Computed values

Crystal & Space group & Case & Functional & Result & experimental value \\
\hline
zinc-blende CuCl & F-43m & - & HSE06 & magnetization M 0.00 Bohr magnetons per atom & - \\
Th$_{3}$C$_{2}$O & Immm, no. 71 & - & r²SCAN & magnetization M 0.00 Bohr magnetons per atom & - \\
FeCu$_{3}$S$_{4}$ & I$\bar{4}$2m, no. 121 & - & r²SCAN & bulk elastic modulus 85 GPa & - \\
NiRbAsO$_{4}$ & R$\bar{3}$, no. 148 & - & r2SCAN+U & G 27 GPa; modulus of elasticity 71 GPa & - \\
BiIn4Te3 & R-3m & - & r2SCAN+rVV10 & magnetization M 0.00 Bohr magnetons per atom & - \\
tetragonal spinel LiZnNbO4 & P4322 & - & r2SCANh, of the electrons alone, at long wavelengths & birefringence 0.038; refractive index 2.000 & - \\
Cu2BeGeS4 & I-4 & - & r2SCANh & average volume per atom 17.1 Å³ per atom & - \\
CuGaSeS & Cc & (110) surface & r²SCAN & surface energy σ 0.50 J/m2 & - \\
barium tetrafluoroborate (Ba(BF$_{4}$)$_{2}$) & C2/m, no. 12 & - & rev-vdW-DF2 & magnetization M 0.00 Bohr magnetons per atom & - \\
Zn$_{2}$MgAs$_{2}$ & P$\bar{3}$m1, no. 164 & temperature: 300 & Boltzmann equation in r2SCAN & mean phonon thermal conductivity at 300 K calculated with the r2SCAN functional 2.47 W/m-K; minimum over directions of the lattice thermal conductivity κ$_{l}$ at 300 K from r2SCAN Boltzmann transport 1.79 W/m-K; r2SCAN Boltzmann-transport lattice thermal conductivity anisotropy (highest/lowest direction) at 300 K 1.57; average relative linewidth ⟨Γ/ω⟩ at 300 K from the r2SCAN phonon Boltzmann equation 5.74 %; wave-like tunneling fraction of the lattice thermal conductivity at 300 K from the Boltzmann transport equation with r2SCAN 11.34 % & - \\
BiZn2O2(AsO4) & Pnma & - & r2SCAN+rVV10 & formation energy -1.54 eV/atom & - \\
RhY$_{3}$Si$_{3}$ & C2/m, no. 12 & - & r²SCAN & magnetization M 0.00 Bohr magnetons per atom & - \\
Ni$_{4}$Si(131) surface & Cmmm, no. 65 & - & r²SCAN & surface energy σ 2.24 J/m2 & - \\
Mo$_{4}$W$_{2}$Ta$_{3}$ & I4/mmm, no. 139 & - & r2SCAN+rVV10 & G 114 GPa; modulus of elasticity 299 GPa & - \\
Ni$_{7}$Co$_{4}$Fe & P4/mmm, no. 123 & - & r²SCAN & magnetization M 1.29 Bohr magnetons per atom & - \\
HfSc$_{4}$N$_{5}$ & I4/mmm, no. 139 & - & r²SCAN & bulk elastic modulus 227 GPa & - \\
orthorhombic calcium hafnate & - & temperature: 300 & Boltzmann equation in the hybrid HSE06 & mean phonon thermal conductivity at 300 K from Boltzmann transport with the HSE06 hybrid functional 4.78 W/m-K; phonon thermal conductivity κ$_{ph}$ in the direction where it is lowest, from the Boltzmann equation with HSE06 at 300 K 4.30 W/m-K; ratio of κ$_{L}$ along the most conductive direction to that along the least conductive at 300 K (Boltzmann transport, HSE06) 1.20; average fractional linewidth Γ/ω at T = 300 K from the HSE06 phonon BTE 2.41 %; wave-like tunneling fraction of κ$_{L}$ at 300 K from the Boltzmann transport equation with HSE06 10.39 % & - \\
Sn$_{2}$Ni$_{2}$Mg(10$\bar{1}$0) surface & P$\bar{3}$m1, no. 164 & treated as non-magnetic & r²SCAN & surface energy σ 1.00 J/m2 & - \\
Co$_{9}$Si$_{4}$B$_{2}$ & I$\bar{4}$2m, no. 121 & - & time-dependent r2SCAN & TDDFT principal electron energy-loss peak position 24.0 eV & - \\
L21 Zn$_{2}$AuAg & - & wavelength: 633, thickness: 10 & r2SCAN, from the optical spectrum & plasma frequency of the conduction electrons 9.30 eV & - \\
VCuAgO$_{4}$ & Pnma, no. 62 & - & Meep, on r2SCAN with the gap of HSE06 & ER of the wire-grid polarizer (WGP) at 193 nm 35.6 dB; pass-axis transmittance of the wire grid at 193 nm 24 % & - \\
Rh$_{3}$ScGe$_{2}$ & P6$_{3}$/mmc, no. 194 & - & phonons alone in r2SCAN, at 300 K & electron λ$_{mfp}$ (300 K, r2SCAN, any SOC correction applied) 11.3 nm; ρ$_{ph}$(300 K) 11.61 micro-ohm cm & - \\
MoTa$_{4}$C$_{4}$ & P3m1, no. 156 & - & r2SCAN, at 300 K with vibrations & r2SCAN volume at 300 K including vibrational effects 11.90 Å³ per atom & - \\
lanthanum copper oxyselenide (LaCuOSe) & P4/nmm, no. 129 & - & DD-RSH-CAM with spin-orbit coupling & calculated energy gap 3.19 eV & band gap = 2.8 eV (powder, diffuse reflectance absorption edge) \\